DFT results

L12 PdFe3 by PBE => volume 13 Å³ per atom [experiment: volume = 13.91 Å³/atom (diffraction)]
InGaAl4P6 (space group C222, no. 21), +1.5% uniaxial strain along [010] by SevenNet-l3i5 (machine-learned potential) => volume 22 Å³ per atom
InGaNAs (space group P3m1, no. 156), +1% biaxial strain in the (0001) plane by PET-MAD-S 1.6+D3(BJ) (machine-learned potential) => volume 19 Å³ per atom
Tl2In2IClBr2 (space group P4mm), -2.4% uniaxial strain along [110] by PET-OMAD-S (machine-learned potential) => volume 30 Å³ per atom
HgMgS2 (space group P3m1, no. 156) by PBE+D3(BJ) => volume 24 Å³ per atom
LaCu2Si2 (space group I4/mmm, no. 139) by r2SCAN => volume 17 Å³ per atom
TaCo (space group Pm-3m, no. 221) by PBEsol (remark: not the ground state) => volume 14 Å³ per atom
CsCl-type ZrCu by PET-OMat-S (machine-learned potential) => volume 17 Å³ per atom
MgZnAsCl (space group P3m1, no. 156) by PBEsol => volume 26 Å³ per atom
hexagonal close-packed Ni by PBEsol => volume 10 Å³ per atom [experiment: Ni (Fm-3m): volume = 10.94 Å³/atom (293 K, diffraction)]
VMoS2Se2 (space group P-6m2, no. 187) by r2SCAN+rVV10 => volume 19 Å³ per atom
B1 LaTe by r2SCAN => volume 34 Å³ per atom [experiment: volume = 33.22 Å³/atom (diffraction)]